{"formula": "tetragonal Ga2SeTe", "sg": "P4mm, tetragonal", "xc": "HSE06", "computed band gap [eV]": 0.00, "experiment": "GaTe0.5Se0.5 (alloy, monoclinic, C2/m): band gap = 1.8 eV (nanostructure, photoluminescence)"}
{"formula": "tetragonal V5RhAl2 intermetallic", "sg": "P-4m2, tetragonal", "xc": "HISS", "computed band gap [eV]": 0.00}
{"formula": "tetragonal calcium gallium aluminum sulfide (CaGaAlS4)", "sg": "P4/nbm, tetragonal", "xc": "DD-r2SCANH", "computed band gap [eV]": 4.15}
{"formula": "tetragonal ZrCuAg intermetallic", "sg": "I4mm, tetragonal", "case": "on the lattice of ZrPdAg", "xc": "HSE06", "computed band gap [eV]": 0.00}
{"formula": "hexagonal strontium palladium arsenide (SrPdAs)", "sg": "P63/mmc, hexagonal", "xc": "r2SCAN+SOC", "computed band gap [eV]": 0.00}
{"formula": "trigonal GeSSe", "sg": "P-3m1, trigonal", "case": "on the lattice of HfSSe", "xc": "LDA (VWN)", "remark": "doubtful: the gap is so narrow that the bands may be crossed or inverted", "computed band gap [eV]": 0.04}
{"formula": "AgSr2Br5", "sg": "C2/c", "xc": "M06-SX", "computed band gap [eV]": 3.88}
{"formula": "tetragonal rubidium sodium cadmium selenide (RbNaCdSe2)", "sg": "I-4m2, tetragonal", "xc": "HSE06", "computed band gap [eV]": 2.05}
{"formula": "orthorhombic rubidium sodium hydride (RbNa2H3)", "sg": "Immm, orthorhombic", "case": "+0.75% uniaxial strain along [001]", "xc": "r2SCAN0", "computed band gap [eV]": 5.03}
{"formula": "triclinic AlOPTe3", "sg": "P1, triclinic", "xc": "DD-r2SCANH", "computed band gap [eV]": 1.64}
{"formula": "tetragonal WPd4 intermetallic", "sg": "I4/m, tetragonal", "case": "on the lattice of WNi4", "xc": "HSE06", "computed band gap [eV]": 0.00}
{"formula": "BaAl2SiSe6", "sg": "P1", "case": "-1.2% biaxial strain in the (010) plane", "xc": "PBEsol+D3(BJ)", "computed band gap [eV]": 2.27}
{"formula": "tetragonal CN3Ti4", "sg": "I4/mmm, tetragonal", "xc": "LDA", "computed band gap [eV]": 0.00}
{"formula": "rhombohedral strontium carbonate (SrCO3)", "sg": "R3m, rhombohedral", "case": "+1.5% uniaxial strain along [0001], other dimensions held", "xc": "PBE0-1/3", "computed band gap [eV]": 7.79}
{"formula": "AgCuIn2Se4", "sg": "I-4", "xc": "HSE06", "computed band gap [eV]": 0.85, "experiment": "AgCuIn2Se4 (alloy, I-42d): band gap = 1.14 eV (film, optical absorption)"}
{"formula": "Cu2ZnSnSe3Te", "sg": "Cm", "case": "+2.4% biaxial strain in the (001) plane", "xc": "TM", "computed band gap [eV]": 0.00}
{"formula": "trigonal GeSi2", "sg": "P-3m1, trigonal", "case": "at 1 GPa", "xc": "LDA+SOC", "computed band gap [eV]": 0.37}
{"formula": "tetragonal MgSe4SiTl2", "sg": "I-42m, tetragonal", "case": "-1% biaxial strain in the (001) plane", "xc": "CAM-B3LYP", "computed band gap [eV]": 3.50}
{"formula": "MgAs2O6", "sg": "P-31m", "case": "-2.4% uniaxial strain along [11-20]", "xc": "DD-r2SCANH", "computed band gap [eV]": 7.31}
{"formula": "elpasolite AlF6K2Li", "xc": "r2SCANh", "computed band gap [eV]": 10.02}
{"formula": "AlB2-type MgB2", "sg": "P6/mmm", "case": "-3% uniaxial strain along [11-20]", "xc": "r2SCAN", "computed band gap [eV]": 0.00, "experiment": "unstrained MgB2 (P6/mmm): band gap = 0 eV (a metal, no gap)"}
{"formula": "monoclinic K4SSe", "sg": "C2/m, monoclinic", "case": "on the lattice of Tl4SSe", "xc": "rVV10", "computed band gap [eV]": 0.83}
{"formula": "tetragonal MoRu3 intermetallic", "sg": "I4/mmm, tetragonal", "xc": "SCAN+rVV10", "computed band gap [eV]": 0.00}
{"formula": "triclinic AlCuInLiS2Te2", "sg": "P1, triclinic", "xc": "HSE06", "computed band gap [eV]": 2.26}